Calculated properties

## Ca1 Mo1 O4 (space group I4_1/a, No. 88), at 16 GPa
DD-RSH-CAM results
calculated Eg (direct): 6.223 eV
experiment: Ca1 Mo1 O4 (I41/a) at ambient pressure: band gap = 4.76 eV (single crystal, optical absorption edge)

## C2H6Cl2SO (space group P2_1, No. 4), at 6 GPa
HSE06+D3(BJ) results
calculated Eg (direct): 3.730 eV

## Cl6 Li2 Ti1 (space group P-31m, No. 162)
vdW-DF-C09 results
calculated Eg (direct): 1.994 eV

## S2 Sr1 (space group Pnma, No. 62)
DFT-r2SCAN results
calculated Eg (direct): 2.206 eV

## CaZrPb2O6 (space group P4mm), on the lattice of CaTiPb2O6
LDA+U results
calculated Eg (direct): 2.196 eV

## O8 S1 Se1 Te2 (space group Cm, No. 8), -0.5% uniaxial strain along [010]
evGW0@r²SCAN results
calculated Eg (direct): 5.003 eV

## Y4LaIn3O12 (space group P-1)
GW (G0W0 from r²SCAN) results
calculated Eg (direct): 4.686 eV

## Be1 Cd3 S2 Se2 (space group R3m, No. 160), on the lattice of BeZn3S2Se2
DFT-r2SCAN results
calculated Eg (direct): 1.957 eV

## C10H10Cl4N2Pt (space group C2/m, No. 12)
HSE06+D3(BJ) results
calculated Eg (direct): 1.995 eV

## ZrPtO4 (space group I41md)
B3PW91 results
calculated Eg (direct): 3.030 eV

## Cd1 Hg1 Se6 Zn4 (space group P3m1, No. 156)
DFT-HSE06 results
calculated Eg (direct): 1.163 eV

## Pb2 S2 Se1 Zn1 (space group Cmc2_1, No. 36), on the lattice of Cd2ZnS2Se
GLLB-SC results
calculated Eg (direct): 1.723 eV

## Ge1 Pb3 Se4 (space group I4/mmm, No. 139)
evGW@r²SCAN results
calculated Eg (direct): 0.557 eV
median of the optical transition energies: 2.770 eV

## O9 Pb3 Sn1 Ti2 (space group Cm, No. 8)
HSEsol results
calculated Eg (direct): 3.770 eV

## Al1 Ga3 Ge4 O14 (space group P1, No. 1)
HSE12s results
calculated Eg (direct): 5.329 eV

## C10H8N6 (space group P2_1, No. 4), at 1.5 GPa
HISS results
calculated Eg (direct): 5.287 eV

## C26H10F2N4S2 (space group P-1, No. 2)
optB86b-vdW results
calculated Eg (direct): 0.456 eV

## Al1 As5 B2 Ga2 (space group Cm, No. 8), +1% biaxial strain in the (010) plane, other dimensions held
DFT (LDA) results
calculated Eg (direct): 0.558 eV

## Br1 Cs2 F3 Pd1 (space group Amm2, No. 38), -0.75% biaxial strain in the (001) plane
HSE12s results
calculated Eg (direct): 3.771 eV

## Ba1 Cd1 Sr2 Te4 (space group P2/m, No. 10)
DFT-HSE06 results
calculated Eg (direct): 1.458 eV
harmonic mean of the directional hole effective masses: 0.335 m0

## C4H5N3O5 (space group P-1, No. 2)
TM results
calculated Eg (direct): 2.743 eV

## Ag1 Cs3 K2 Sb2 (space group R-3m, No. 166), -2.4% biaxial strain in the (10-10) plane
GW (G0W0 from r²SCAN) results
calculated Eg (direct): 2.417 eV

## Zn2SiO4-V (space group Imma), -2.4% biaxial strain in the (100) plane
DFT-PBEsol results
calculated Eg (direct): 2.544 eV
experiment: unstrained Zn2SiO4 (willemite, R-3): band gap = 5.4 eV

## Mg2Al2Se5 (space group P-3m1), at 2 GPa
PBEsol+D3(BJ) results
calculated Eg (direct): 1.344 eV